[optB88-vdW] W2Nb2Se7Te (space group Pm): average DOS within approximately ±0.4 eV of the Fermi level = 0.482 states/eV per atom
[PBE] Cu2Sb-type MnAlGe (space group P4/nmm), -3% uniaxial strain along [001]: average DOS within approximately ±0.2 eV of the Fermi level = 0.505 states/eV per atom, spin polarization near the Fermi level = -54.04 %, maximum local spin moment = 1.838 μ_B; vs experiment: unstrained MnAlGe (P4/nmm): ordered moment = 1.4 μB (powder, for Mn, neutron diffraction)
[PBE] BaMnSb₂ (space group #139), -1% biaxial strain in the (001) plane: volume = 30 Å³/atom; vs experiment: unstrained BaMnSb2 (I4/mmm): volume = 31.22 Å³/atom (diffraction)
[PBEsol] FeNi₂O₄ (space group #227), -1.5% biaxial strain in the (001) plane (remark: doubtful): average DOS within approximately ±0.4 eV of the Fermi level = 0.746 states/eV per atom, elastic strain energy = 1.919 meV/atom, mean biaxial stress (tension positive) = -2.483 GPa
[HSE06] Ga₂SeS (space group #156): calculated band gap = 2.0 eV
[PBEsol] HfVO₄ (space group #7), +1.5% biaxial strain in the (010) plane, other dimensions held: average DOS within approximately ±0.4 eV of the Fermi level = 0.355 states/eV per atom, spin polarization near the Fermi level = 97.69 %, maximum local spin moment = 0.766 μ_B, elastic strain energy = 7.125 meV/atom, mean biaxial stress (tension positive) = 7.001 GPa
[PBE] MoReS₂Se₂, two-dimensional crystal, +0.5% biaxial strain in its plane (remark: doubtful): workfunction = 4.7 eV
[PET-OMat-S (machine-learned potential)] MoWAl (space group I4mm): ΔEf = -0.1 eV atom⁻¹